Formula, Space group, System, Method, Remark, Calculated lowest direct band-gap energy E_dir [eV], measured
Bi2WO6, Aea2, -, HSE06@PBE, -, 3.375, -
LaNbO4, P-4m2, -, GW (G₀W₀@PBE), -, 3.028, "LaNbO4 (C2/c): optical gap = 4.35 eV (from a fit that allows for excitons, at an unstated temperature, by diffuse reflectance, on a powder)"
trigonal Na6S5O, P31m, "biaxial ε_∥ = +2.4%, (0001) plane", RPBE, -, 1.272, -
InGaZnO4, R3m, +1.5% biaxial strain in the (0001) plane, HSE06@PBE, -, 2.829, "unstrained InGaZnO4 (R-3m): band gap = 3.27 eV (powder, optical gap)"
orthorhombic scandium niobate, Cmmm, [100]–[001] shear strain: +2.4%, r2SCAN, -, 2.659, "unstrained ScNbO4 (monoclinic wolframite-type, P2/c): band gap = 4.8 eV (powder, UV-vis diffuse reflectance)"
AlInGa2As4, P-4m2, -1.5% uniaxial strain along [110], HSE06@PBE, -, 1.056, -
monoclinic WMo3Se4Te4, Pm, "biaxial ε_∥ = +2.25%, (001) plane", HSEsol, -, 1.367, -
rhombohedral ordered RuGe0.25Si0.75, R3, "(0001) in-plane biaxial strain of +3%, no out-of-plane cell relaxation", HSE06, doubtful, 0.708, -
trigonal tin dioxide, P3_221, -, LDA, -, 1.216, SnO2 (P42/mnm): band gap = 3.6 eV (n-type)
TiSi5C6, P3m1, -, WC, -, 1.222, -
monoclinic titanium dioxide, C2/c, -, r2SCANh, -, 4.953, "TiO2 (anatase, I41/amd): smallest direct gap = 3.5 eV"
tetragonal SrZrO2S, P4/mmm, -, r2SCANh, -, 3.582, -
Ga5P3As2, Cm, -, HSE06, -, 2.269, "GaP0.6As0.4 (alloy, F-43m): smallest direct gap = 2.16 eV (polycrystal, 1e+17 carriers per cm³, 300 K, electroreflectance)"
cuprite cuprous oxide, -, -, r2SCAN, -, 0.671, band gap = 2.0 eV (cuprite)
rutile germanium dioxide, P4_2/mnm, "biaxial ε_∥ = +1.5%, (110) plane", HSE06@PBE, -, 2.562, "unstrained GeO2 (rutile, P42/mnm): band gap = 4.68 eV (10 K, optical absorption)"
Mo2S3Se, P3m1, at 1.5 GPa, HSE06@PBE, -, 1.810, -
hexagonal In2GaAlS6, P-6m2, -, WC, doubtful: the gap is so narrow that the bands may be crossed or inverted, 0.120, -
2H delafossite copper aluminum oxide, -, uniaxial strain ∥ [0001]: -1.5%, PBEsol, -, 2.473, -
alpha-magnesium sulfate, -, [010]–[100] shear strain: +3.6%, PBE, -, 5.518, -
tetragonal ordered CdS0.5Se0.5, P-4m2, "biaxial ε_∥ = -3%, (001) plane", PBEsol, -, 0.617, -
monoclinic Li5TaO5, C2/m, uniaxial strain ∥ [100]: +0.8%, PBE, -, 3.851, -
rhombohedral InAlO3, R-3c, -, PBEsol, -, 2.101, -
Cd2Zn3Se4Te, Imm2, -, LDA, -, 0.205, -
BC2N, P2221, "+2% uniaxial strain along [001], other dimensions held", LDA, -, 2.229, -
rhombohedral ordered Mg0.2Zn0.8O, R3m, -, r2SCAN+D3(BJ), -, 1.451, "Mg0.2Zn0.8O (alloy, Fm-3m): smallest direct gap = 4.73 eV (film, abstract says band gap)"
h-boron nitride, -, -, rev-vdW-DF2, -, 3.566, "BN (hexagonal (layered), P63/mmc): smallest direct gap = 6.42 eV (film, 300 K, photocurrent excitation spectroscopy)"
trigonal Ga5AlAs5Sb, P3m1, -, r2SCAN, doubtful: the gap is so narrow that the bands may be crossed or inverted, 0.126, -
orthorhombic AlB3N4, Pmm2, external pressure of 3 GPa, PBEsol+D3(BJ), -, 2.545, -
orthorhombic SrCa3Zn2N4, Amm2, "biaxial ε_∥ = -0.75%, (001) plane", r2SCAN, -, 1.140, -
cubic BaTiO3, Pm-3m, -, PBEsol, -, 1.856, "band gap = 3.41 eV (thermal gap from high-temperature equilibrium conductivity (above 600 C), conductivity minimum vs PO2)"
orthorhombic ordered Si0.5Ge0.5, Imm2, -, HSE06@PBE, -, 1.723, -
tetragonal NaYGe2O6, P4/mmm, external pressure of 4 GPa, optB88-vdW, -, 1.702, -